Simulation summary

Formula & Symmetry & Case & measured & Method & Result \\
\hline
B1 barium selenide & - & at p = 4 GPa & BaSe (B1, Fm-3m) at ambient pressure: density 5.02 g/cm³; BaSe (cubic, Fm-3m) at ambient pressure: a = 6.6 Å (298 K) & GGA-PBEsol & a 6.379 Å; density 5.534 g cm⁻³; average nearest-neighbor distance ⟨d$_{NN}$⟩ 3.190 Å; minimum first-shell distance around Se 3.190 Å; longest Se bond length in the first coordination shell 3.190 Å; change in cell volume -7.922 % \\
CdCl2-type cadmium bromide & - & - & a = 3.95 Å, density 5192 kg/m³, or 5.192 g/cm³ (298 K) & PBE+D3(BJ) & a 4.001 Å; unit cell dimension c 18.86 Å; density 5.187 g cm⁻³; average nearest-neighbor distance ⟨d$_{NN}$⟩ 2.798 Å; minimum first-shell distance around Br 2.798 Å; longest Br bond length in the first coordination shell 2.798 Å \\
cubic VFeSb & - & - & a = 5.826 Å (polycrystal, 300 K, powder XRD) & GGA-PBEsol & a 5.722 Å; density 8.102 g cm⁻³; average nearest-neighbor distance ⟨d$_{NN}$⟩ 2.478 Å; minimum first-shell distance around Fe 2.478 Å; longest Fe bond length in the first coordination shell 2.478 Å \\
In2GaN3 & P-3m1 & +3% biaxial strain in the (0001) plane & - & GGA-PBEsol & a 3.280 Å; unit cell dimension c 7.713 Å; density 7.889 g cm⁻³; average nearest-neighbor distance ⟨d$_{NN}$⟩ 2.268 Å; minimum first-shell distance around Ga 2.216 Å; longest Ga bond length in the first coordination shell 2.216 Å \\
Li2O & Fm-3m & - & a = 4.62 Å (fluorite, X-ray diffraction), density 2010 kg/m³ (298 K, theoretical density) & GGA-PBEsol & a 4.586 Å; density 2.058 g cm⁻³; average nearest-neighbor distance ⟨d$_{NN}$⟩ 1.986 Å; minimum first-shell distance around O 1.986 Å; longest O bond length in the first coordination shell 1.986 Å \\
alpha-aluminum hydride & - & at p = 5 GPa & AlH3 (R-3c) at ambient pressure: a = 4.449, c = 11.804 Å (powder), density 1.42 g/cm³ & GGA-PBEsol & a 4.162 Å; unit cell dimension c 11.54 Å; density 1.727 g cm⁻³; average nearest-neighbor distance ⟨d$_{NN}$⟩ 1.705 Å; minimum first-shell distance around H 1.705 Å; longest H bond length in the first coordination shell 1.705 Å \\
B19 MoPt & - & - & a = 4.475, b = 2.729, c = 4.914 Å (on the paper's own axes); MoPt (phase not stated): density 15.7 g/cm³ (approximate) & GGA-PBEsol & a 4.454 Å; lattice constant b 2.719 Å; unit cell dimension c 4.913 Å; density 16.24 g cm⁻³; average nearest-neighbor distance ⟨d$_{NN}$⟩ 2.719 Å; minimum first-shell distance around Pt 2.719 Å \\
Zn2SSe & P-4m2 & -3% biaxial strain in the (001) plane & - & GGA-PBEsol & a 3.766 Å; unit cell dimension c 5.685 Å; density 4.979 g cm⁻³; average nearest-neighbor distance ⟨d$_{NN}$⟩ 2.338 Å; minimum first-shell distance around S 2.316 Å; longest S bond length in the first coordination shell 2.316 Å \\
VMoC & I$\bar{4}$m2 & - & - & GGA-PBEsol & a 4.155 Å; unit cell dimension c 8.064 Å; density 7.582 g cm⁻³; average nearest-neighbor distance ⟨d$_{NN}$⟩ 1.994 Å \\
rock-salt calcium telluride & - & - & a = 6.34 Å (rock-salt, 298 K), density 4.33 g/cm³ (B1) & GGA-PBEsol & a 6.292 Å; density 4.471 g cm⁻³; average nearest-neighbor distance ⟨d$_{NN}$⟩ 3.146 Å; mean separation ⟨d⟩ between calcium and its 6 closest neighbors 3.146 Å \\
GeSi3 & P-4m2 & +3.6% biaxial strain in the (110) plane & - & r²SCAN & a 3.905 Å; unit cell dimension c 5.684 Å; density 3.012 g cm⁻³; average nearest-neighbor distance ⟨d$_{NN}$⟩ 2.406 Å; minimum first-shell distance around Ge 2.432 Å; longest Ge bond length in the first coordination shell 2.432 Å \\
Sc$_2$InN$_3$ & I4/mmm & biaxial ε$_∥$ = +0.75%, (001) plane & - & GGA-PBEsol & a 3.226 Å; unit cell dimension c 13.61 Å; density 5.786 g cm⁻³; average nearest-neighbor distance ⟨d$_{NN}$⟩ 2.217 Å; minimum first-shell distance around N 2.185 Å; longest N bond length in the first coordination shell 2.334 Å \\
YSi$_2$ (yttrium disilicide) & P6/mmm & - & a = 3.85, c = 4.14 Å (diffraction), density 4.265 g/cm³ (hexagonal, X-ray) & GGA-PBEsol & a 4.072 Å; unit cell dimension c 3.890 Å; density 4.314 g cm⁻³; average nearest-neighbor distance ⟨d$_{NN}$⟩ 2.584 Å \\
delafossite LaCuO2 & R-3m & - & a = 3.833, c = 17.092 Å (delafossite) & r²SCAN & a 3.846 Å; unit cell dimension c 16.95 Å; density 5.382 g cm⁻³; average nearest-neighbor distance ⟨d$_{NN}$⟩ 1.964 Å \\
TiMo$_2$Pt & P4$_2$/mmc & - & - & r²SCAN & a 4.999 Å; unit cell dimension c 4.982 Å; density 11.60 g cm⁻³; average nearest-neighbor distance ⟨d$_{NN}$⟩ 2.563 Å \\
PbSnSSe & R3m & - & - & GGA-PBEsol & a 4.189 Å; unit cell dimension c 20.53 Å; density 6.979 g cm⁻³; average nearest-neighbor distance ⟨d$_{NN}$⟩ 2.926 Å \\
O3-sodium cobalt oxide & - & at p = 5 GPa & NaCoO2 (O3-type layered, R-3m) at ambient pressure: a = 2.886, c = 15.587 Å (300 K, hexagonal setting, synchrotron powder XRD) & GGA-PBEsol & a 2.867 Å; unit cell dimension c 15.16 Å; density 5.260 g cm⁻³; average nearest-neighbor distance ⟨d$_{NN}$⟩ 2.005 Å; minimum first-shell distance around Co 1.913 Å; longest Co bond length in the first coordination shell 1.913 Å \\
hexagonal close-packed yttrium & - & - & a = 3.65 Å (hexagonal), density 4.5 g/cm³ (hcp, 293 K) & GGA-PBEsol & a 3.598 Å; unit cell dimension c 5.597 Å; density 4.706 g cm⁻³; average nearest-neighbor distance ⟨d$_{NN}$⟩ 3.485 Å; minimum first-shell distance around Y 3.485 Å; longest Y bond length in the first coordination shell 3.598 Å \\
Ta3NbC4 & Cmmm & - & - & GGA-PBEsol & a 6.287 Å; lattice constant b 8.875 Å; unit cell dimension c 3.143 Å; density 12.95 g cm⁻³; average nearest-neighbor distance ⟨d$_{NN}$⟩ 2.214 Å \\
RuO$_2$ (ruthenium dioxide) & P4$_2$/mnm & +1% axial strain in the [110] direction & unstrained RuO2 (P42/mnm): density 7.06 g/cm³; unstrained RuO2 (rutile, P42/mnm): a = 4.497, c = 3.105 Å & GGA-PBEsol & a 4.490 Å; unit cell dimension c 3.080 Å; density 7.119 g cm⁻³; average nearest-neighbor distance ⟨d$_{NN}$⟩ 1.940 Å; minimum first-shell distance around O 1.932 Å; longest O bond length in the first coordination shell 1.978 Å \\
ε-ZrH2 & I4/mmm & at 8 GPa & ZrH2 (I4/mmm) at ambient pressure: a = 3.506, c = 4.455 Å (diffraction), density 5.61 g/cm³ (298 K) & GGA-PBEsol & a 3.476 Å; unit cell dimension c 4.208 Å; density 6.092 g cm⁻³; average nearest-neighbor distance ⟨d$_{NN}$⟩ 2.031 Å; minimum first-shell distance around H 2.031 Å; longest H bond length in the first coordination shell 2.104 Å \\
TaRuN & P4/nmm & - & - & GGA-PBEsol & a 2.999 Å; unit cell dimension c 7.866 Å; density 13.90 g cm⁻³; average nearest-neighbor distance ⟨d$_{NN}$⟩ 2.116 Å \\
AgCuAl$_2$ & R3m & - & - & GGA-PBEsol & a 2.850 Å; unit cell dimension c 25.52 Å; density 6.252 g cm⁻³; average nearest-neighbor distance ⟨d$_{NN}$⟩ 2.621 Å \\
Ti$_2$AlN & P6$_3$/mmc & biaxial ε$_∥$ = -2.4%, (0001) plane & unstrained Ti2AlN (P63/mmc): a = 2.999, c = 13.65 Å, density 4.3 g/cm³ & GGA-PBEsol & a 2.894 Å; unit cell dimension c 13.73 Å; density 4.560 g cm⁻³; average nearest-neighbor distance ⟨d$_{NN}$⟩ 2.234 Å; minimum first-shell distance around Al 2.809 Å; longest Al bond length in the first coordination shell 2.894 Å \\